Simulation summary

crystal; symmetry; system; observed; functional; remark; result
KS2Y; R-3m, rhombohedral; +1% uniaxial strain along [11-20]; -; LAK; -; hole mass (harmonic mean over directions) 0.643 m_e
K3Ta2NbO9; P4/mmm; +1% biaxial strain in the (110) plane; -; PBEsol; -; "energy relative to the unstrained cell 2.944 meV/atom; mean in-plane stress, positive in tension 3.823 GPa"
B2 AuZn; -; +1% biaxial strain in the (001) plane; -; PBEsol; -; "density of states within about 0.2 eV of the Fermi level 0.236 states/eV per atom; mean Fermi velocity 14.58 10⁵ m/s; energy relative to the unstrained cell -1.094 meV/atom; mean in-plane stress, positive in tension -0.130 GPa"
SrPb; Cmcm; -1% uniaxial strain along [100]; -; PBEsol; -; "longest distance from Sr to its first shell of neighbours 4.013 Å; mean transverse strain 0.253 %"
inverse perovskite InLa3N; -; at 1 GPa; InLa3N (Pm-3m) at ambient pressure: volume = 26.96 Å³/atom (diffraction); PBE+D3; -; volume 25.9 Å³ per atom
Ca3O8PSb; R3m, rhombohedral; -; -; LAK; doubtful: it includes the strain energy of another functional's geometry; energy of formation -2.71 eV per atom
Al4As3O16P; I-4, tetragonal; +3% uniaxial strain along [001]; -; PBE; -; mean electron mass 0.66 electron masses
RhO2; Fm-3m; -; -; LDA; -; "density of states within about 0.2 eV of the Fermi level 0.472 states/eV per atom; mean Fermi velocity 4.486 10⁵ m/s"
In2SSe; P-6m2, hexagonal; -; -; GW (G0W0 from PBEsol); -; calculated smallest direct gap 0.996 eV
GeSi11; C2, monoclinic; +1.5% shear strain between [100] and [010]; -; r2SCAN; -; "hole mass (harmonic mean over directions) 0.216 m_e; energy relative to the unstrained cell 1.166 meV/atom; shear stress 1.224 GPa"
Co2Ni2PdPt; P3m1, trigonal; -; -; PBE+rVV10L; -; "density of states within about 0.2 eV of the Fermi level 1.182 states/eV per atom; spin polarisation near the Fermi level -71.52 %; largest spin moment on one atom 1.828 μB"
SiSn; R3m; -; -; PET-MAD-S 1.6 (machine-learned potential); -; energy of formation 0.19 eV per atom
Na3SbS4; I-43m; -; -; PBEsol; doubtful; mean electron mass 0.76 electron masses
GaInS2; -; ultrathin sheet; -; PET-MAD-S 1.6 (machine-learned potential); -; mean in-plane Young's modulus of the sheet 67.11 N/m
SnSiGe2; P-4m2; +3.6% uniaxial strain along [001], other dimensions held; -; GFN1-xTB (tight binding); -; "energy relative to the unstrained cell 9.220 meV/atom; uniaxial stress, positive in tension 3.152 GPa"
cubic strontium molybdate(IV); Pm-3m, cubic; -; formation enthalpy = -306 kcal/mol (298 K); RPBE; doubtful: it includes the strain energy of another functional's geometry; energy of formation -2.22 eV per atom